According to EAM (force field), WAu<sub>4</sub> (space group #87) has a volume of 17 Å³/atom.
According to r2SCAN, Sr<sub>4</sub>Mg<sub>4</sub>SnSb<sub>3</sub> (space group #6) has a volume of 30 Å³/atom.
At the MACE-MPA-0 (machine-learned potential) level, Co3RhAl4 (space group Im-3m) shows a volume of 12 Å³/atom.
At the PET-OMat-S (machine-learned potential) level, MnRu<sub>3</sub> (space group #59) ((001) biaxial strain, ε = +1.2%) shows a volume of 13 Å³/atom.
At the PBEsol level, Cd<sub>3</sub>PtGa<sub>3</sub>Ge<sub>2</sub> (space group #189) (at 3 GPa) shows a volume of 18 Å³/atom.
According to PBEsol, HfGe<sub>2</sub>Si<sub>3</sub>N<sub>8</sub> (space group #9) has a volume of 12 Å³/atom.
According to HSE12s+SOC, Hg<sub>2</sub>Zn<sub>5</sub>O<sub>7</sub> (space group #119) has a volume of 13 Å³/atom.
At the HSE06 level, Y2Mn2Ga2B (space group C2/m) (-0.5% biaxial strain in the (100) plane) shows a volume of 17 Å³/atom.
According to HSE06, Ta<sub>6</sub>Pt<sub>7</sub> (space group #166) has a volume of 16 Å³/atom.
According to PBEsol, Na<sub>2</sub>Ga<sub>2</sub>GeSn (space group #187) has a volume of 21 Å³/atom.
According to AM05, AlB2-type chromium diboride ((0001) biaxial strain, ε = +2%) has a volume of 7 Å³/atom. When unstrained CrB2 (P6/mmm) is measured, the volume is 7.82 Å³/atom (diffraction).
At the AM05 level, Ru<sub>2</sub>NiAl<sub>3</sub> (space group #123) (-1.6% [001] uniaxial strain) shows a volume of 13 Å³/atom.
According to PBEsol, Zr2Hf2S7Se (space group Cm) (at 2 GPa) has a volume of 22 Å³/atom.
According to r²SCAN+rVV10, WPdNi<sub>2</sub>Ge<sub>2</sub> (space group #99) has a volume of 13 Å³/atom.
At the PBEsol level, Al<sub>2</sub>B<sub>2</sub>PAs<sub>3</sub> (space group #8) shows a volume of 17 Å³/atom.
At the PBEsol level, HfTiMo2Si4 (space group Pmm2) shows a volume of 15 Å³/atom.
At the PET-OMat-S (machine-learned potential) level, SrCoCu4 (space group P-6m2) shows a volume of 16 Å³/atom.
At the r²SCAN+SOC level, Hf<sub>3</sub>Ti<sub>3</sub>CoSeS (space group #174) ((0001) biaxial strain, ε = -0.8%) shows a volume of 16 Å³/atom.
At the r2SCAN level, Ge<sub>4</sub>SSe<sub>2</sub>Te (space group #119) shows a volume of 23 Å³/atom.
At the vdW-DF level, NiAg<sub>3</sub>O<sub>6</sub> (space group #65) shows a volume of 14 Å³/atom.
At the r2SCAN level, RuGaCl<sub>6</sub> (space group #148) ((0001) biaxial strain, ε = -3%) shows a volume of 20 Å³/atom.
At the SevenNet-0+D3(BJ) (machine-learned potential) level, C<sub>16</sub>H<sub>4</sub>F<sub>6</sub>P<sub>2</sub>S<sub>2</sub> (space group #2) shows a volume of 12 Å³/atom.
According to r2SCAN, Ni<sub>2</sub>AuAl<sub>5</sub> (space group #3) has a volume of 14 Å³/atom.
According to MACE-MPA-0 (machine-learned potential), Si<sub>2</sub>GeO<sub>6</sub> (space group #21) has a volume of 15 Å³/atom.